DFT results

At the HSE06 level, Sr2IrRhZn4 in #38 (in the Ca2IrRhZn4 lattice) shows a computed band gap of 0.00 eV.

At the HSE06 level, Cu3AsSeS3 in #40 (remark: doubtful) shows a computed band gap of 0.41 eV.

According to LDA, Pd7Cd in #225 (+1.2% (110) biaxial strain) has a computed band gap of 0.00 eV.

According to LDA (VWN), PtAg6 in #166 (pressurized to 10 GPa) has a computed band gap of 0.00 eV.

At the HSE06 level, Li2O in #62 (uniaxial strain ε = +1.5% along [001]) shows a computed band gap of 7.39 eV. In the lab, unstrained Li2O (Fm-3m) shows a band gap of 8.0 eV.

According to BLYP, MgIn2GeN4 in #25 (in the MgIn2SnN4 lattice) has a computed band gap of 0.00 eV.

According to HSE06, YVS4 in #88 has a computed band gap of 1.36 eV.

According to HSE06, Al4B3As7 in Imm2 has a computed band gap of 1.40 eV.